Calculations on a neutral Fe antisite on the B site in Fe₂B (diiron boride) in I4/mcm (24-atom cell) with DFT (PBEsol) yield an average outward displacement of the defect's nearest neighbors of 0.067 angstrom and a greatest distance moved by any host atom of 0.085 angstrom. With DFT (PBE), we obtain for a neutral B interstitial in Ti2HfCN2 in P3m1 (24-atom cell, from the pure elements) a defect formation enthalpy ΔHf of 3.32 eV. Calculations on a two-dimensional crystal of WMoS₂Se₂ in Pm (1 layer) with PBE+D3(BJ) (remark: doubtful) yield a CBM depth below vacuum of 4.23 eV. Measurements on Mg0.25Zn0.75O (alloy, wurtzite, P63mc) find a band gap of 3.8 eV (film, 300 K, optical absorption). Calculations on MgZn₃O₄ in P3m1 with HSE03 yield a theoretical widest band gap in the vicinity of the Fermi level of 2.557 eV and a theoretical HOMO-LUMO energy gap ΔEHL of 2.557 eV.